Calculated properties

DFT (LDA) gives ScAl3N4 (space group Pm-3m) a volume of 8.9 Å³ per atom. HSE06@PBE predicts that β-gallium(II) selenide has a calculated smallest direct gap of 1.560 eV. When it is measured, the smallest direct gap is 1.97 eV (powder, diffuse reflectance). DFT-PBEsol predicts that the (11-20) surface of CuPt-ordered Ga2AsSb (space group R3m) (8.3 Å film) has an ionization potential of 4.73 eV. DFT (LDA) predicts that rock-salt calcium telluride has a volume of 30.3 Å³ per atom. Experimentally, CaTe (Fm-3m) has a volume of 31.93 Å³/atom (diffraction). MACE-MPA-0 (machine-learned potential) predicts that Hf3SnGe2Si2O16 (space group P1) has a volume of 20.5 Å³ per atom. DFT-PBEsol gives Ba2Sr2Mg2P3Cl3 (space group Cm) an energy of formation of -1.35 eV per atom. PBE+D3(BJ) gives carbon(110) (space group Fd-3m) (H-terminated 7.5 Å slab) an ionization potential of 3.20 eV. PBE+D3(BJ) gives β-germanium(IV) nitride(0001) (slab thickness = 7.7 Å) an ionization potential of 5.96 eV. MS2 predicts that a two-dimensional (2D) nanosheet of AlBN2 has an electron affinity of 1.78 eV. DFT (LDA) predicts that the point defect Cu_i⁰ in copper aluminum telluride (space group R3m) (cell size N_atoms = 28) has a density of states within about 0.4 eV of the Fermi level of 0.159 states/eV per atom. SevenNet-l3i5 (machine-learned potential) predicts that Nb3Te4(0001) (space group P6_3/m) (slab thickness = 7.2 Å) has a surface energy of 0.58 J/m². DFT-PBE gives a neutral C-on-Si antisite in 2H-SiC (space group P63mc) (36-atom cell, Si-rich) (remark: doubtful) a defect formation energy of 4.10 eV.